Task: estimate the DFT (LDA) result for Re₃S₄Cl (P-1) (+3% biaxial strain in the (001) plane, other dimensions held) (remark: doubtful).
Answer: electron band mass 1.25 m0

Q: What does DFT-PBE give for WMo (Cmmm) (at 6 GPa)?
A: The density of states within about 0.2 eV of the Fermi energy is 0.526 states/eV per atom and the avg. Fermi velocity vF is 8.103 10⁵ m/s.

Q: What does Stillinger-Weber (force field) give for HgZn₂SeTe₂ (P3m1)?
A: The incompressibility is 53 GPa.

Q: What does WC give for Ge₂ZrTiO₆ (I4mm)?
A: The directional harmonic mean hole mass ⟨1/mh*⟩⁻¹ is 0.614 m0.

Q: What does PET-OMat-S (machine-learned potential) give for spinel CdY₂Se₄ (Fd-3m)?
A: The incompressibility is 51 GPa.

Q: What does DFT (LDA) give for NaCl-type cerium phosphide (remark: doubtful)?
A: The density of states within about 0.2 eV of the Fermi energy is 2.655 states/eV per atom and the DOS spin polarization near EF is 95.48 %.

Q: What does DFT (LDA) give for Co₃NiSiPb (P3m1)?
A: The density of states within about 0.2 eV of the Fermi energy is 1.274 states/eV per atom, the DOS spin polarization near EF is -24.69 % and the maximum site-projected spin moment is 0.365 Bohr magnetons.

Task: estimate the SevenNet-l3i5 (machine-learned potential) result for SnSi₅ (Cmc2₁).
Answer: volume 24.2 A^3/atom

Task: estimate the PET-OMat-S (machine-learned potential) result for ZrSn₃S₈ (R-3m).
Answer: lowest zone-centre optic mode frequency (negative when imaginary) 20.05 cm-1

Q: What does r²SCAN+rVV10 give for Mn3Pt (Pm-3m) (remark: not the ground state)?
A: The computed energy band gap is 0.00 eV.
When Mn3Pt (cubic L1_2, Pm-3m) is measured, the band gap is 0 eV (metallic, no gap).

Q: What does PET-OMat-S (machine-learned potential) give for CoNi₃Ge₂Si₂ (Pm)?
A: The lowest zone-centre optic mode frequency (negative when imaginary) is 124.3 cm-1.

Q: What does DFT-PBE give for rutile niobium dioxide (P4₂/mnm) (at 8 GPa)?
A: The volume is 11.9 A^3/atom.
When NbO2 (I41/a) at ambient pressure is measured, the volume is 11.59 Å³/atom (diffraction).

Q: What does GW (G0W0@PBE) give for BeO (P42/mnm) (-1% biaxial strain in the (001) plane)?
A: The computed min. direct gap is 10.12 eV.
In experiments on unstrained BeO (P63mc), the band gap is 10.6 eV.

Q: What does DFT-r2SCAN give for Ta3VS10 (P4mm) (at 4 GPa)?
A: The density of states within about 0.4 eV of the Fermi energy is 0.376 states/eV per atom and the DOS spin polarization near EF is 34.45 %.

Task: estimate the PET-MAD-S 1.6 (machine-learned potential) result for Rb₂Sn₂H₅Br (P4/mmm) (remark: without LO-TO splitting).
Answer: maximum zone-center phonon frequency (no LO-TO splitting) 1129 cm-1

Task: estimate the DFT-PBE result for half-Heusler MnPdSb (spins ferromagnetic).
Answer: volume 20.0 A^3/atom
In experiments on MnPdSb (F-43m), the volume is 20.16 Å³/atom (diffraction).